Computed values

According to r²SCAN, a (10-10)-oriented surface of C1 Hf2 Zn1 (P63/mmc) (8.4 Å slab) has a γ_surf of 2.11 J/m2.
At the DD-r²SCANH level, the point defect Ta_W in Hf1 O8 W2 (P-3m1) (1/6 substitution) shows a net magnetic moment of the simulation cell (spin only) of 1 μB and a maximum local spin moment of 0.771 μB.
At the rev-vdW-DF2 level, a thin film exposing the (10-10) face of Au4 Mg3 Y2 (about 8 Å thick, orientation given in the ordered crystal's axes, with silver in place of the outermost gold) shows an E_vac − EF of 3.61 eV.
According to HSE06, the (11-20) surface of Nb2CuCS2 (P3m1) (8.3 Å film) has a calculated bandgap energy of 0.00 eV.
At the LDA level, a (100)-oriented surface of In1 Pt2 U2 (P42/mnm) (3.7 Å slab) shows a calculated bandgap energy of 0.00 eV. When bulk In1 Pt2 U2 (P42/mnm) is measured, the band gap is 0 eV (metallic, no gap).
According to r²SCAN, Ca3PtGa3Sn2 (P-62m) has an E_f of -0.69 eV per atom.
At the PET-MAD-S 1.6 (machine-learned potential) level, the point defect Sc_Ti in ThMn12-type Be12Ti (1/4 substitution) shows an energy of substitution of 0.43 eV.
At the LDA level, a (110)-oriented surface of Fe2 Ir1 Zr3 (P4/mmm) (6.8 Å slab) (remark: doubtful: it includes the strain energy of another functional's geometry) shows a γ_surf of 2.47 J/m2.
According to r²SCAN+rVV10, a (100)-oriented surface of Co1 O4 V1 (C2/m) (16.6 Å slab) has an IP of 8.24 eV.
According to r²SCAN, the neutral point defect Va_Cu in Bi1 Cu1 Ge1 Y2 (P63/mmc) (cell size N_atoms = 30) has a mean outward relaxation of the nearest neighbours around the defect of 0.025 angstrom and a maximum host-atom displacement Δr_max of 0.068 angstrom.
According to r²SCAN, a (010)-oriented surface of Ag1 Ca4 Cu1 N2 (Amm2) (3.5 Å slab) has a calculated bandgap energy of 0.52 eV.
According to PBEsol, the point defect Sb_Fe in full-Heusler FeCo2Ga (1/8 substitution) has an electronic DOS in a window of about ±0.4 eV centered on the Fermi energy of 0.508 states/eV per atom, a degree of spin polarisation around EF of -11.70 %, a net magnetic moment of the simulation cell (spin only) of 36.98 μB and a maximum local spin moment of 2.813 μB.
At the LDA level, a (100)-oriented surface of As5 Ga1 In4 (I-4) (19.0 Å slab) (remark: doubtful: it includes the strain energy of another functional's geometry) shows a γ_surf of 0.92 J/m2.
According to PBEsol, a (010)-oriented surface of As1 Bi1 Ru1 (P21/c) (9.7 Å slab) has an E_vac − EF of 4.44 eV.
According to HSE12s, a (010)-oriented surface of Mg1 Ni1 Si1 (Pnma) (4.0 Å slab) has an electronic DOS in a window of about ±0.2 eV centered on the Fermi energy of 0.413 states/eV per atom.
According to PBEsol, a (001)-oriented surface of Nb1 Pd8 Ti2 (C2/m) (12.0 Å slab) has an electronic DOS in a window of about ±0.2 eV centered on the Fermi energy of 0.606 states/eV per atom.